DFT results

When SiSb4 in No. 11 (non-spin-polarized) is calculated with r2SCAN+rVV10, the V/N is 29.6 Å³/atom.
When Li2Zn6FeGaO8(CO3)2 in Pc is calculated with r2SCAN+U, the V/N is 11.1 Å³/atom.
We ran r2SCAN+U on KNiO2 in No. 12 and found that its V/N is 17.2 Å³/atom.
We ran r2SCAN+rVV10 on BF3 (boron(III) fluoride) in No. 176 and found that its V/N is 12.0 Å³/atom. Experiment gives BF3 (P-1) a volume of 14.54 Å³/atom (diffraction).